First-principles data

- orthorhombic GaO6Y3 (Cmc2_1), start: r²SCAN: GW (G0W0@r²SCAN) calculated band gap 6.0 eV; vs experimental value: band gap 5.49 eV (powder, UV-visible absorption)
- tetragonal Cu2NaS2 (P4mm): DFT-r2SCAN calculated band gap 0.0 eV
- trigonal BrIn3Se3 (P3m1): DFT-HSE06 calculated band gap 1.4 eV
- trigonal Bi4Se7Sn (P-3m1): DFT-HSE06 calculated band gap 0.7 eV
- tetragonal Ba2NaNb3O10 (I-4m2): DFT-HSE06 calculated band gap 2.8 eV
- SrGaSbO (R3m): DFT-HSE06 calculated band gap 1.7 eV
- trigonal Ge4I2Se3 (P-3m1): G0W0 with spin-orbit coupling calculated band gap 0.9 eV
- rhombohedral C3N6Sc2 (R-3c): DD-r²SCANH calculated band gap 5.5 eV
- K2PdPt2Se4 (Fmmm): DFT-HSE06 calculated band gap 1.2 eV
- monoclinic Cl2HNa (C2/m): DD-r²SCANH calculated band gap 9.0 eV
- rhombohedral KLaO6Ti2 (R3): DFT-HSE06 calculated band gap 3.8 eV
- BaSeO3 (Pm-3m): DFT-HSE06 calculated band gap 0.0 eV
- rhombohedral Ge2O6Ti (R3): r²SCAN+rVV10 calculated band gap 3.2 eV
- monoclinic BeF8Sr2Zn (P2_1): DD-r²SCANH with spin-orbit coupling calculated band gap 11.6 eV
- matlockite-type BaClH: DFT-HSE06 calculated band gap 4.5 eV
- orthorhombic Cs2P2Se6 (Immm): r²SCAN+rVV10 calculated band gap 1.2 eV
- tetragonal Ba2Bi3Li (I4mm): DFT-PBE calculated band gap 0.0 eV
- monoclinic BiCsF4 (P2_1): HSE06+D3 calculated band gap 6.1 eV
- orthorhombic NaRbTe (Pnma): G0W0 with spin-orbit coupling calculated band gap 3.7 eV
- Rb3NaGe4 (Cc): DFT-r2SCAN calculated band gap 1.3 eV
- monoclinic As2BaGeO8 (C2/m): DFT-r2SCAN calculated band gap 3.9 eV
- elpasolite Cs2F6GaK: DFT-HSE06 calculated band gap 8.7 eV
- orthorhombic BeClI (Cmmm): DFT-HSE06 calculated band gap 5.3 eV
- SbF3 (C2/c): HSE06+D3 calculated band gap 5.1 eV; vs experimental value: SbF3 (Ama2): optical gap 4.3 eV (UV-vis-NIR absorption edge)